Calculated properties

## Sb2SeTe2, freestanding sheet, -3% in-plane biaxial strain
DFT-HSE06 results
theoretical electronic band gap: 1.2 eV

## CuAlSSe (R3m, rhombohedral), (11-20) in-plane biaxial strain of -2.25%
HSE06+D4 results
remark: doubtful: the step to a band edge, which was taken from another method's bands, may not hold here
theoretical electronic band gap: 1.0 eV

## Mn2SeTe (P-6m2, hexagonal), (0001) in-plane biaxial strain of -1.6%
rev-vdW-DF2 results
theoretical electronic band gap: 0.0 eV
expt.: Mn2SeTe (alloy, P63mc): band gap 2.7 eV (film, UV-visible optical transmission)

## LaTaO4 (P-4m2, tetragonal)
GW (G₀W₀@PBE) results
theoretical electronic band gap: 3.2 eV

## MgAl2SnO6 (R32)
DFT-r2SCAN results
theoretical electronic band gap: 2.3 eV

## HgZnS2 (Cm, monoclinic), (010) in-plane biaxial strain of +1.5%
PBE0@PBE results
theoretical electronic band gap: 2.0 eV

## GeBi4Te7 (P-3m1, trigonal)
GLLB-SC results
theoretical electronic band gap: 0.8 eV
expt.: band gap 0.21 eV (powder, temperature dependence of resistivity in the intrinsic region)

## TiCr2NbO8 (Cmmm), on the lattice of TiRu2NbO8
HSEsol results
theoretical electronic band gap: 0.0 eV

## rutile-type CaBr2 (P4_2/mnm, tetragonal)
TPSS results
theoretical electronic band gap: 4.7 eV

## SnGe (F-43m, cubic), uniaxial strain ε = -0.5% along [111]
RPBE results
theoretical electronic band gap: 0.0 eV

## Sn3SSe5 (R3, rhombohedral)
HSE06@PBE results
theoretical electronic band gap: 1.1 eV
expt.: Sn3SSe5 (alloy, P-3m1): optical gap 1.41 eV (300 K, piezoreflectance)

## BaCaTi2O6 (P4mm, tetragonal), uniaxial strain ε = +2% along [110]
MS2 results
theoretical electronic band gap: 2.0 eV

## AgScSe2 (I41/amd), +2% uniaxial strain along [110], other dimensions held
RPBE results
theoretical electronic band gap: 0.3 eV

## Cd4Hg2STe5 (P3m1, trigonal)
DFT-HSE06 results
theoretical electronic band gap: 0.3 eV

## delafossite CuInO2 (R-3m, rhombohedral), (11-20) in-plane biaxial strain of +0.75%
HSEsol results
theoretical electronic band gap: 1.6 eV

## InI, freestanding sheet, +0.5% in-plane uniaxial strain perpendicular to the shortest lattice vector
DFT-HSE06 results
theoretical electronic band gap: 2.8 eV